| Crystal | Symmetry | System | Theory | Result | experimental value |
|---|---|---|---|---|---|
| AuHgSn<sub>8</sub> | C222, #21 | - | DFT-PBE | distance from mercury to the furthest atom in its first coordination sphere 3.097 Å | - |
| InSc3O6 | R3 | +2% biaxial strain in the (0001) plane | DFT-PBEsol | mean atomic volume 12.2 Å3/atom | - |
| hcp Hf | - | (10-10) plane strained biaxially by +0.75% | DFT-PBEsol | mean atomic volume 21.7 Å3/atom | unstrained Hf (P63/mmc): volume 22.38 Å³/atom (diffraction) |
| SrPbCl4 | R-3m | +3% uniaxial strain along [11-20] | DFT (LDA) | computed band gap 4.09 eV | - |
| Ge<sub>2</sub>SbAuTe<sub>5</sub> | P3m1, #156 | (0001) plane strained biaxially by -2% | DFT-PBE | electronic density of states near the Fermi level (within about 0.2 eV) 0.623 states/eV per atom; total energy per atom referenced to zero strain 4.230 meV per atom; mean in-plane normal stress in the tension-positive convention -1.208 GPa | - |
| Ag<sub>2</sub>AlGaS<sub>4</sub> | I-4, #82 | - | PET-MAD-S 1.6 (machine-learned potential) | mean atomic volume 21.4 Å3/atom | - |
| LiCr<sub>2</sub>InF<sub>8</sub> | I422, #97 | +2.4% biaxial strain parallel to (001), zero out-of-plane strain | DFT-PBE | electron effective mass 0.75 m0 | - |
| NiRu<sub>2</sub> | P-3m1, #164 | - | DFT (LDA) | lowest zone-centre optic mode frequency (negative when imaginary) 111.0 cm-1 | - |